Calculated properties

GW (G₀W₀@PBE) gives HfS3 (P21/m) (+4.5% biaxial strain in the (001) plane, other dimensions held) a calculated minimum direct energy gap of 2.178 eV. Experiment gives HfS3 (monoclinic ZrSe3-type, P21/m) a smallest direct gap of 2.3 eV (nanostructure, UV-vis-NIR absorption).
PBE+D3 gives B1 CaS (3 GPa) a calculated minimum direct energy gap of 3.096 eV. Measurements on CaS (NaCl type, Fm-3m) at ambient pressure find a smallest direct gap of 5.34 eV (single crystal, 2 K, direct gap at X point).
HSE06 predicts that sphalerite-type CdTe has a calculated minimum direct energy gap of 1.168 eV. Experimentally, it has a band gap of 1.44 eV.
PBEsol predicts that Hg2FI (I4mm) has a calculated minimum direct energy gap of 2.605 eV.
HSE06@PBE gives La2O3 (P6/mmm) (-1% biaxial strain in the (0001) plane) a calculated minimum direct energy gap of 3.439 eV. As measured, La2O3 (C-form, Ia-3) has an optical gap of 5.6 eV (film, onset of strong absorption, UV absorption edge).
HSE06@PBE predicts that MgZnTe₂ (P3m1) has a calculated minimum direct energy gap of 2.270 eV.
WC gives InSe (Pnnm) a calculated minimum direct energy gap of 1.083 eV. In experiments on InSe (hexagonal layered), the smallest direct gap is 1.4 eV.
PW91 predicts that TiO₂ (P3₂21) ((0001)-plane biaxial strain: -0.8%) has a calculated minimum direct energy gap of 3.451 eV. Experimentally, unstrained TiO2 (anatase, I41/amd) has a smallest direct gap of 3.98 eV (experiment quoted from earlier work).
PBE gives W₂MoS₅Se (Cm) (under uniaxial strain of -1% in the [010] direction) a calculated minimum direct energy gap of 1.545 eV.
PBE gives cubic BaZrO₃ (with the lattice vectors of SrZrO₃) a calculated minimum direct energy gap of 3.439 eV. Experimentally, unstrained BaZrO3 (cubic perovskite, Pm-3m) has a smallest direct gap of 4.86 eV (UV-visible transmittance).
HSE06@PBE predicts that MgCdZnO₃ (P3m1) has a calculated minimum direct energy gap of 1.948 eV.
PBEsol predicts that HgBe7S6Te2 (P3m1) has a calculated minimum direct energy gap of 0.683 eV.